{"formula": "CuIr2W", "sg": "P4/mmm", "xc": "PET-MAD-S 1.6 (machine-learned potential)", "average volume per atom [Å^3/atom]": 14.0}
{"formula": "fcc Cu", "case": "(001) biaxial strain, ε = -0.8%", "xc": "vdW-DF-cx", "average volume per atom [Å^3/atom]": 11.3, "experiment": "unstrained Cu (Fm-3m): volume = 11.81 Å³/atom (diffraction)"}